| Crystal | Space group | Case | Functional | Remark | Result | observed |
|---|---|---|---|---|---|---|
| AlCd | No. 221 | - | PBE | - | electronic density of states near the Fermi level (within about 0.2 eV) 0.422 states/eV per atom | - |
| Al3PtRu4Ti2 | No. 160 | uniaxial strain ε = -1.5% along [0001] | PBEsol | - | electronic density of states near the Fermi level (within about 0.2 eV) 0.338 states/eV per atom | - |
| AsIn2N | No. 156 | (0001)-plane biaxial strain: +1% | PBEsol | - | electronic density of states near the Fermi level (within about 0.2 eV) 0.190 states/eV per atom; mean Fermi velocity ⟨v_F⟩ 3.678 10⁵ m/s; energy relative to the unstrained structure 1.628 meV per atom; avg. in-plane stress (+ = tension) 1.271 GPa | - |
| IrO5W | No. 38 | +2% axial strain along [010] at fixed cross-section | PBEsol | - | electronic density of states near the Fermi level (within about 0.2 eV) 0.260 states/eV per atom; energy relative to the unstrained structure 6.775 meV per atom; longitudinal stress in uniaxial tension (+) or compression (−) 7.977 GPa | - |
| N2TiZr | No. 123 | - | revPBE | - | electronic density of states near the Fermi level (within about 0.2 eV) 0.407 states/eV per atom; mean Fermi velocity ⟨v_F⟩ 7.454 10⁵ m/s | - |
| alpha-SnO | P4/nmm | -1.6% biaxial strain in the (001) plane | LDA | - | electronic density of states near the Fermi level (within about 0.2 eV) 0.059 states/eV per atom | - |
| Cu | Fm-3m | -1% biaxial strain in the (001) plane | revPBE | doubtful: the differences between the cells may be largely numerical noise or rounding | electronic density of states near the Fermi level (within about 0.2 eV) 0.294 states/eV per atom | - |
| MoRe | No. 35 | at p = 3 GPa | PBEsol | - | electronic density of states near the Fermi level (within about 0.2 eV) 0.907 states/eV per atom | - |
| BaCaPd4Sb4 | No. 139 | - | r2SCAN | - | electronic density of states near the Fermi level (within about 0.2 eV) 0.325 states/eV per atom | - |
| MoN2W | No. 164 | (0001)-plane biaxial strain: +2% | revTPSS | - | electronic density of states near the Fermi level (within about 0.2 eV) 0.457 states/eV per atom; mean Fermi velocity ⟨v_F⟩ 6.974 10⁵ m/s | - |
| GeO4Y2 | No. 139 | - | LDA | - | electronic density of states near the Fermi level (within about 0.2 eV) 0.271 states/eV per atom | - |
| bismuth | No. 129 | at p = 3 GPa | PBE | - | electronic density of states near the Fermi level (within about 0.2 eV) 0.555 states/eV per atom; mean Fermi velocity ⟨v_F⟩ 13.37 10⁵ m/s | - |
| N3Sc2Y | No. 164 | - | WC | - | electronic density of states near the Fermi level (within about 0.2 eV) 0.026 states/eV per atom | - |
| CHf5N4 | No. 166 | - | SCAN | - | electronic density of states near the Fermi level (within about 0.2 eV) 0.287 states/eV per atom | - |
| Ni3Sn4 | No. 12 | - | revPBE | - | electronic density of states near the Fermi level (within about 0.2 eV) 0.401 states/eV per atom | - |
| TiFe | Pm-3m | - | TPSS | doubtful | electronic density of states near the Fermi level (within about 0.2 eV) 0.254 states/eV per atom | - |
| WC-type molybdenum mononitride | No. 187 | - | PBEsol | - | electronic density of states near the Fermi level (within about 0.2 eV) 0.533 states/eV per atom; mean Fermi velocity ⟨v_F⟩ 6.388 10⁵ m/s; total-energy difference E − E_P63mc 99.50 meV per atom | - |
| rutile-type chromium dioxide | - | - | PW91 | - | electronic density of states near the Fermi level (within about 0.2 eV) 0.213 states/eV per atom; spin polarization near the Fermi level 100 %; largest on-site spin moment 2.062 μB | - |
| ZrRh | Pm-3m | - | SCAN | - | electronic density of states near the Fermi level (within about 0.2 eV) 0.847 states/eV per atom; mean Fermi velocity ⟨v_F⟩ 5.838 10⁵ m/s | - |
| Au2PPbSb | No. 38 | uniaxial strain ε = +1.2% along [010] | r2SCAN | - | electronic density of states near the Fermi level (within about 0.2 eV) 0.350 states/eV per atom | - |
| HfN3NbZr | No. 107 | - | PBE | - | electronic density of states near the Fermi level (within about 0.2 eV) 0.374 states/eV per atom | - |
| ferrite (iron) | - | - | RPBE | - | electronic density of states near the Fermi level (within about 0.2 eV) 1.031 states/eV per atom; mean Fermi velocity ⟨v_F⟩ 3.598 10⁵ m/s; spin polarization near the Fermi level 27.98 %; largest on-site spin moment 2.366 μB; free-carrier plasma energy averaged over all directions 6.377 eV; ρ_0λ averaged over transport directions 5.743 10⁻¹⁶ Ω m² | ordered moment = 2.2 μB (for Fe, neutron scattering), plasma energy = 4.1 eV |
| CoNiSi | F-43m | on the lattice of PtNiSi | LDA | - | electronic density of states near the Fermi level (within about 0.2 eV) 1.737 states/eV per atom; mean Fermi velocity ⟨v_F⟩ 1.820 10⁵ m/s; spin polarization near the Fermi level -64.27 %; largest on-site spin moment 1.157 μB | - |
| Ni2MnIn | Fm-3m | - | PBE | - | electronic density of states near the Fermi level (within about 0.2 eV) 0.690 states/eV per atom; mean Fermi velocity ⟨v_F⟩ 4.574 10⁵ m/s; spin polarization near the Fermi level -34.80 %; largest on-site spin moment 3.582 μB | ordered moment = 3.7 μB (for Mn, 15 K, XMCD) |